We ran RPBE on GaAlP2 (P-4m2) and found that its volume is 22 Å³/atom.
When SiGe (#187) (P = 2 GPa) is calculated with SCAN, the volume is 21 Å³/atom.
When BAs (P63/mmc) (at 3 GPa) is calculated with rev-vdW-DF2, the volume is 17 Å³/atom. Experimentally, BAs (F-43m) at ambient pressure has a volume of 13.63 Å³/atom (diffraction).
When Y3Sc4N7 (R-3m) (R-3m order with 43% unlike pairs) is calculated with DFT (PBE), the energy relative to the R3m order is -1.321 meV/atom.
When InAlNSb (R3m) is calculated with DFT (PBE), the density of states within about 0.2 eV of the Fermi level is 0.245 states/eV per atom.
We ran SevenNet-0 (machine-learned potential) on Fe6SnGe2Si3 (P3m1) (+1.2% uniaxial strain along [0001]) and found that its energy relative to the unstrained cell is 0.868 meV/atom and its uniaxial stress, positive in tension is 1.688 GPa.
When Sc3AlN4 (Pm-3m) is calculated with DFT (r2SCAN), the energy of formation is -1.9 eV/atom.
When TiMoN2 (P-6) (-0.8% biaxial strain in the (0001) plane) is calculated with PET-OMat-S (machine-learned potential), the volume is 10 Å³/atom.
When a nanosheet of GaSe (biaxially strained in plane by +1.6%) is calculated with HSE06@PBE, the ionization energy is 6.2 eV.
When AlCoPtNi (Pmmm) is calculated with DFT (PBE), the volume is 13 Å³/atom.
When YInAl2N4 (Pmmm) (at 2.5 GPa) is calculated with optB88-vdW, the calculated smallest direct gap is 1.432 eV.
When FeIr3Sn4 (R3) is calculated with PET-OMat-S (machine-learned potential) (remark: not the ground state), the lowest optical phonon at the zone centre (negative if imaginary) is 64.45 cm⁻¹.
We ran r2SCAN+rVV10 on Ir$_{4}$SiGe$_{3}$ (#8) and found that its volume is 16 Å³/atom.
When β-tin Ge is calculated with LAK, the calculated band gap is 0.0 eV.
We ran PET-OMat-S (machine-learned potential) on NiWTi$_{2}$Si$_{4}$ (#6) and found that its bulk modulus is 163 GPa.
We ran PET-OMat-S (machine-learned potential) on lonsdaleite (C) (#194) (remark: doubtful: it includes the strain energy of another functional's geometry) and found that its energy relative to the R-3m structure is 138.1 meV/atom.
When Sn3SeTe2 (P-3m1) is calculated with DFT (PBE), the lowest optical phonon at the zone centre (negative if imaginary) is -50.48 cm⁻¹.
When HfHgCu$_{2}$S$_{4}$ (#121) is calculated with DFT (PBEsol), the bulk modulus is 79 GPa.
When Na$_{2}$PO$_{8}$Cl (#143) (-1.5% [0001] uniaxial strain) is calculated with RPBE (remark: doubtful: it relaxed to a cell whose proportions differ from the given one's by over 8%), the energy relative to the unstrained cell is 0.339 meV/atom and the uniaxial stress, positive in tension is -0.234 GPa.
When SnGe (#216) is calculated with DFT-LDA, the volume is 28 Å³/atom.
We ran DFT (PBEsol) on In$_{2}$AsSb (#115) and found that its energy of formation is 0.0 eV/atom.
We ran DFT (PBE) on gamma-CuTi (#129) (P = 1.5 GPa) and found that its density of states within about 0.2 eV of the Fermi level is 0.617 states/eV per atom and its mean Fermi velocity is 3.834 10⁵ m/s.
When a nanosheet of In$_{6}$Se$_{5}$S is calculated with DFT-LDA, the ionization energy is 6.3 eV.
We ran DFT (PBEsol) on PdNa$_{2}$C$_{2}$ (#164) (+2.4% (0001) biaxial strain, out-of-plane dimension fixed) and found that its energy relative to the unstrained cell is 3.907 meV/atom and its mean in-plane stress, positive in tension is 1.444 GPa.
When MoFe$_{2}$NiO$_{6}$ (#146) is calculated with PBE+U, the energy of formation is -1.6 eV/atom.
When Pt$_{4}$MgCd (#174) is calculated with DFT (PBEsol), the volume is 16 Å³/atom.
We ran DFT (r2SCAN) on hexagonal GaP and found that its volume is 21 Å³/atom. In experiments on GaP (F-43m), the volume is 20.24 Å³/atom (diffraction).
When Ge$_{3}$Si$_{3}$Sb$_{8}$ (#6) is calculated with TPSS (remark: doubtful: it includes the strain energy of another functional's geometry), the energy of formation is 0.3 eV/atom.
We ran DFT (r2SCAN) on Bi$_{2}$Co$_{2}$TiZr (#115) (remark: without LO-TO splitting) and found that its top optical phonon is 250 cm-1.
When SnGe$_{3}$Si$_{2}$N$_{8}$ (#6) (+3% (001) biaxial strain) is calculated with HSE06@PBE, the calculated smallest direct gap is 3.363 eV.
We ran DFT (PBEsol) on Mn$_{2}$STe (#8) and found that its net moment is 0.0 μB/atom.
When SnCdO$_{3}$ (#12) is calculated with MACE-MPA-0 (machine-learned potential), the energy of formation is -1.5 eV/atom.